Task: estimate the r2SCAN+U result for Ba3Ni2Cr(P2O7)3 in #2.
Answer: calculated density 4.24 g/cm³ and decomposition energy (negative if stable) 15 meV per atom

Q: What does r2SCAN give for Sc6V7W2N5 in #129?
A: The E_form is -1.07 eV atom⁻¹.

Task: estimate the r2SCAN result for the Cu4Se3 (11-20) surface in #176.
Answer: surface energy per unit area 0.32 J m-2

Q: What does r2SCAN+rVV10 give for V_Te^{×} in KAgMgTe2 in #119?
A: The change in net spin moment caused by a single vacancy is 0.00 Bohr magnetons.

Q: What does HSE06 give for Cu2SiO3 in #19?
A: The average volume per atom is 17.8 A^3/atom.

Q: What does r2SCAN give for Pb7PdCr8O32 in P1?
A: The E_form is -1.68 eV atom⁻¹.

Task: estimate the r2SCAN result for Ag2Hg2SiSe3S2 in #5.
Answer: E_form -0.34 eV atom⁻¹

Task: estimate the PBEsol result for the PdSn2 (111) surface in #225.
Answer: surface energy per unit area 0.67 J m-2

Q: What does r2SCAN+rVV10 give for KVN2 in #15?
A: The net magnetization is 0.00 μ_B/atom.

Task: estimate the r2SCAN result for Ca7Ta16TeO48 in Cm.
Answer: calculated band gap in the presence of spin-orbit coupling 1.03 eV

Task: estimate the the Bethe-Salpeter equation (on r2SCAN's bands) result for Ge3I4Br2 in #43 (gap: HSE06).
Answer: BSE binding energy of the lowest singlet exciton 0.231 eV, energy of the first bright exciton relative to the lowest singlet exciton 0.000 meV, offset above S1 of the lowest singlet exciton that is not optically dark 0.000 meV, total oscillator strength of the lowest bright exciton 1.81 per nm³, oscillator strength of the first bright exciton along its strongest polarization direction 5.4 per nm³ and singlet–triplet exchange splitting of the lowest exciton 242.5 meV

Task: estimate the r2SCAN result for CsSrTaO4 in #62.
Answer: calculated density 5.30 g/cm³, decomposition energy (negative if stable) 71 meV per atom and atomization energy per atom 6.02 eV atom⁻¹

Q: What does r2SCAN give for NiW4S8 in P-3m1?
A: The E_form is -0.78 eV atom⁻¹.

Q: What does r2SCAN give for pyrochlore Hg2Nb2O7?
A: The calculated density is 8.06 g/cm³, the decomposition energy (negative if stable) is -11 meV per atom and the atomization energy per atom is 5.04 eV atom⁻¹.

Task: estimate the r2SCAN result for ZnBeAlPN4 in #7.
Answer: optical dielectric constant calculated with r2SCAN 4.55

Q: What does LDA give for MgHf15C8N8 in #1?
A: The net magnetization is 0.00 μ_B/atom.

Q: What does r2SCAN give for Ba2ZrTaO6 in #225?
A: The rigidity modulus is 95 GPa and the modulus of elasticity is 243 GPa.

Q: What does r2SCAN give for LiMgGeSe3 in #162?
A: The calculated density is 4.31 g/cm³, the decomposition energy (negative if stable) is -26 meV per atom and the atomization energy per atom is 3.48 eV atom⁻¹.

Task: estimate the learned potential, on a structure that it relaxed and DFT didn't result for the Cr6C5 (131) surface in #12 (slab: large).
Answer: N adsorption energy from a machine-learned potential (geometry optimized with that potential, not DFT) -0.41 eV, O adsorption energy from a machine-learned potential (geometry optimized with that potential, not DFT) 0.13 eV and ΔE_N* − ΔE_O* (ML potential, geometry relaxed by the same potential and not by DFT) -0.54 eV

Q: What does r2SCAN give for CaGd2O4 in #227?
A: The E_form is -3.50 eV atom⁻¹.

Q: What does r2SCAN give for CsZr9Se12 in P-62m (no spin)?
A: The average volume per atom is 25.9 A^3/atom.

Task: estimate the r2SCAN result for Sr2Cu2CoO2S2 in #139.
Answer: calculated density 5.44 g/cm³, decomposition energy (negative if stable) 59 meV per atom and atomization energy per atom 4.63 eV atom⁻¹

Task: estimate the r2SCAN result for the Mn5Ge3 (11-22) surface in #193.
Answer: vacuum work function 4.27 eV

Task: estimate the r2SCAN result for YCuAl in #189.
Answer: calculated density 5.22 g/cm³, decomposition energy (negative if stable) -49 meV per atom, atomization energy per atom 4.36 eV atom⁻¹ and D(EF) 0.60 per eV per atom

Task: estimate the r2SCAN result for the Ba4Zn2O (001) surface in #129.
Answer: NH3 adsorption energy ΔE_ads in the molecular state from r2SCAN -0.47 eV

Task: estimate the r2SCAN result for TiO2 in P21/m.
Answer: average volume per atom 11.6 A^3/atom
Measurements on TiO2 (P42/mnm) find a volume of 10.39 Å³/atom (300 K, diffraction).

Task: estimate the r2SCAN result for BaPd in #63.
Answer: calculated density 6.61 g/cm³, atomization energy per atom 3.65 eV atom⁻¹ and D(EF) 0.14 per eV per atom

Q: What does r2SCAN give for the Nb2Mo3Ni7P11S2 (0001) surface in #156 (spin-restricted)?
A: The surface energy per unit area is 0.05 J m-2.

Task: estimate the r2SCAN result for Sr2MgSi2 in #127.
Answer: bulk modulus B 43 GPa

Q: What does r2SCAN give for Pb3LaRhTi3O12 in #146?
A: The average volume per atom is 12.3 A^3/atom.

Task: estimate the HSE06 result for CaFeTi(PO4)3 in R3c.
Answer: largest atomic magnetic moment 4.05 Bohr magnetons, magnetic polarization J 0.00 T and FM stabilisation energy against the most favourable competing order -14 meV per magnetic atom

Q: What does r2SCAN+rVV10 give for CsW2O6F in #5?
A: The calculated density is 6.45 g/cm³ and the atomization energy per atom is 6.07 eV atom⁻¹.